Computed values

When orthorhombic rubidium iodate (space group Pmn21) is calculated with LDA, the volume per atom is 16.8 Å^3/atom. In the lab, RbIO3 (Pm-3m) shows a volume of 18.47 Å³/atom (diffraction).
When monoclinic MgCdSSe (space group Pm) is calculated with SCAN+rVV10, the volume per atom is 25.3 Å^3/atom.
When tetragonal AlIr2TiY (space group I-4m2) is calculated with BEEF-vdW, the volume per atom is 18.7 Å^3/atom.
We ran BEEF-vdW on orthorhombic Ga3NiLa2 (space group Pmm2) and found that its volume per atom is 23.0 Å^3/atom.